Calculations on the (0001) surface of Co₄Ni₃ (space group P6₃/m, #176) (film thickness 7.9 Å) with HSE06 yield a net magnetic moment of 1.5 μB/atom.

Calculations on a neutral missing zirconium atom (5-fold site) in Zr₂N₂O (space group C2/m, #12) (simulation box of 30 atoms) with r2SCAN yield a net spin moment of the cell of 2 μB and a largest spin moment on one atom of 0.440 μB.

With HSE06, we obtain for a film with its surfaces parallel to the (110) planes of ordered MgZr₀.₅Ti₀.₅ (thickness of about 8 Å, with substitution of the outermost Mg by Li) (remark: doubtful: the cells may be in different spin or electronic states, so their differences needn't come from the stated change) a work function of 3.1 eV.

With r2SCAN, we obtain for Fe₂Al₃Si (space group Fd3̄m, #227) a formation energy of -0.2 eV/atom.

With r2SCAN, we obtain for an antimony-for-silicon substitution (site 1 of 3) in β′-Mg₉Si₅ (1 of 10 replaced) a density of states within about 0.4 eV of the Fermi level of 0.154 states/eV per atom.

Calculations on a neutral Pd vacancy in LaPdAg2In4 (space group R-3m) (32-atom cell, from the pure elements) with r2SCAN+D3(BJ)-ATM yield a formation energy of 1.2 eV.

With HSE06, we obtain for a film with its surfaces parallel to the (101̄1) planes of RuRh (t_film ≈ 9 Å, surface ∥ parent {20-21}_hex, Pt replacing the outermost Rh) a density of states within about 0.2 eV of the Fermi level of 0.832 states/eV per atom.

Calculations on the (112̄0) surface of Zr₂GaC (space group R3m, #160) (film thickness 4.9 Å) with HISS (remark: doubtful: it includes the strain energy of another functional's geometry) yield a surface energy of 2.2 J/m2.

Calculations on the (100) surface of SnS (space group I4/m, #87) (film thickness 11.1 Å) with r2SCAN yield an ionization energy of 5.4 eV. As measured, SnS (Pnma) has an ionisation energy of 4.71 eV (single crystal, (100) face, XPS valence band edge and secondary electron cutoff).

Calculations on the (010) surface of Au₂Sn₂Sb (space group Cmc2₁, #36) (film thickness 6.3 Å) with HSE06 (remark: doubtful: it includes the strain energy of another functional's geometry) yield a surface energy of 0.5 J/m2.

With PBEsol, we obtain for Re substituting for Sn in CaSnO3 (space group R-3) (1 in 8) a net spin moment of the cell of 3 μB and a largest spin moment on one atom of 1.578 μB.

With PBEsol, we obtain for Co₄Al₅Si (space group P1̄, #2) a density of states within about 0.4 eV of the Fermi level of 0.579 states/eV per atom.

Calculations on a nanosheet of TlAsS₂ (space group P1̄, #2) (1 monolayer) with HSE06 yield a calculated band gap of 2.1 eV. As measured, bulk TlAsS2 (lorandite, P21/c) has a band gap of 1.8 eV.

With PBEsol, we obtain for a neutral Co-on-Mo antisite in TaMoCo5Al (space group Amm2) (32-atom cell) a density of states within about 0.4 eV of the Fermi level of 0.916 states/eV per atom, a spin polarisation near the Fermi level of -10.96 %, a net spin moment of the cell of 4.219 μB and a largest spin moment on one atom of 1.583 μB.

With r2SCAN+rVV10, we obtain for a nickel-for-silicon substitution in BaCo₂Si₂ (space group I4/mmm, #139) (1 of 10 replaced) (remark: doubtful: this method may have relaxed the cell to another structure than the given one) a density of states within about 0.4 eV of the Fermi level of 0.661 states/eV per atom.

Calculations on LaCo₂SiN (space group Cmcm, #63) with HSE06 yield a calculated band gap of 0.0 eV.

With WC, we obtain for a (110) film of AuZn2Ga (about 7 Å thick) a work function of 4.5 eV.

With WC, we obtain for the (110) surface of Pd2Ni (space group Immm) (10.8 Å film) (remark: doubtful: it includes the strain energy of another functional's geometry) a surface energy of 1.9 J/m2.

With SOGGA, we obtain for the (100) surface of Ta₄AlGe (space group I422, #97) (film thickness 12.5 Å) a density of states within about 0.2 eV of the Fermi level of 0.725 states/eV per atom.

With r2SCAN, we obtain for the (100) surface of CaNi₂In₂ (space group I4/mmm, #139) (film thickness 8.6 Å) a mean distance to the nearest neighbour of 2.545 Å, a distance between the film's outermost nuclei of 6.801 Å and a shortest distance between two atoms of 2.229 Å.

Calculations on the (100) surface of K₅AuCl₄ (space group C2/m, #12) (film thickness 12.9 Å) with r2SCAN+D3(BJ)+SOC (remark: doubtful: it includes the strain energy of another functional's geometry) yield a surface energy of 0.4 J/m2.

Calculations on Mo₃GaB₃ (space group Imm2, #44) with PBEsol yield a density of states within about 0.4 eV of the Fermi level of 0.380 states/eV per atom.

Calculations on SrMgLaIn (space group P4mm, #99) with HSE06 yield a density of states within about 0.2 eV of the Fermi level of 0.547 states/eV per atom and a mean Fermi velocity of 3.998 10⁵ m/s.

Calculations on a neutral As vacancy (site 2 of 3) in Ga2Al4As3Sb3 (space group Pm) (24-atom cell) with r2SCANh (remark: doubtful) yield a net spin moment of the cell of 0.000 μB and a largest spin moment on one atom of 0.000 μB.

With vdW-DF, we obtain for a film with its surfaces parallel to the (110) planes of PdNiCu₄ (thickness: approx. 9 Å) a work function of 4.6 eV.

Calculations on the (11-20) surface of Ga3B2NP4 (space group R3m) (3.4 Å film) with optPBE-vdW (remark: doubtful: it includes the strain energy of another functional's geometry) yield a surface energy of 0.6 J/m2.

Calculations on La₂Pt₂Mg (space group P4/mbm, #127) with LDA yield an elastic constant C33 of 136.7 GPa, an elastic constant C44 of 37.45 GPa, a highest zone-centre vibration of the computed cell of 206.1 cm⁻¹, a Poisson's ratio (Hill average) of 0.351, a longitudinal speed of sound in a polycrystal of 3.604 km/s and a transverse speed of sound in a polycrystal of 1.728 km/s.

Calculations on a tin-for-silicon substitution (next to 5 Si, 1 Ta and 4 W) in TaW₂Mo₂Si₁₀ (space group I4/mmm, #139) (5% Sn-doped) with SOGGA11 yield a density of states within about 0.4 eV of the Fermi level of 0.186 states/eV per atom.

With MACE-MPA-0 (machine-learned potential), we obtain for Pd7GaAs2 (space group I4/mmm) a bulk modulus of 136 GPa.

Calculations on a nanosheet of GeP (space group R3̄m, #166) (1 monolayer) with r2SCAN+D3(BJ) yield a mean distance to the nearest neighbour of 2.336 Å, a height between the outermost atoms of 4.532 Å and a lattice constant a of 3.619 Å.

With BEEF-vdW, we obtain for a neutral missing hafnium atom in HfPtCuIn (space group F4̄3m, #216) (simulation box of 32 atoms) a density of states within about 0.4 eV of the Fermi level of 0.445 states/eV per atom.

Calculations on the (112̄0) surface of LiAuH₂ (space group R3̄m, #166) (film thickness 7.8 Å) with HSE06 (remark: doubtful: the k-points may have missed a band edge, or a crossing of bands) yield a calculated smallest direct gap of 2.244 eV.